Computed values

Task: estimate the GGA-PBE result for Re2CaB2 in I4/mmm, tetragonal.
Answer: ΔE_f -0.09 eV per atom

Task: estimate the r²SCAN+rVV10 result for FeKTe2 in I-4m2, tetragonal.
Answer: atomic volume 31.3 Å³ per atom

Task: estimate the GGA-PBE result for Cd4NaAs3 in R-3m, rhombohedral.
Answer: atomic volume 25.4 Å³ per atom
In the lab, it shows a volume of 24.12 Å³/atom (200 K, diffraction).

Task: estimate the r²SCAN result for Gd2Ti2O7 in Fd-3m.
Answer: density 6.58 g/cm3, decomposition energy ΔE_d (compound minus competing phases) -7 meV per atom and cohesive energy 6.98 eV per atom
Measurements on it find a density of 6660 kg/m³, or 6.66 g/cm³.

Q: What does r²SCANh give for AlSbO4 in P-42_1m, tetragonal?
A: The atomic volume is 10.1 Å³ per atom.

Task: estimate the r²SCAN result for Na5RbO3 in I-4m2, tetragonal.
Answer: density 2.47 g/cm3, cohesive energy 2.89 eV per atom and N(E_F) 0.151 per eV per atom

Q: What does r²SCAN give for Sc4C3 in I-43d, cubic?
A: The density is 3.84 g/cm3, the decomposition energy ΔE_d (compound minus competing phases) is -56 meV per atom and the cohesive energy is 6.21 eV per atom.

Q: What does r²SCAN+U give for MnAgF3 in C2/m, monoclinic?
A: The atomic volume is 14.0 Å³ per atom.